Simulation summary

Tl4CoO3 (space group #15) was studied in r²SCAN, where its largest spin moment on one atom equals 2.500 μB.
Within PBE, Ba2MnS3 (space group P-6) is found to have a largest spin moment on one atom of 4.191 μB. When Ba2MnS3 (orthorhombic Pnma) is measured, the ordered moment is 3.38 μB (single crystal, for Mn, 4 K, single-crystal neutron diffraction).
A 2D form of MnFeBr4 (uniaxial strain of +4% in the sheet plane, transverse to the shortest primitive vector, no Poisson relaxation) was studied in r²SCAN, where its largest spin moment on one atom equals 4.481 μB.
BaMnPBi (space group I4/mmm) was studied in PBEsol, where its largest spin moment on one atom equals 3.295 μB.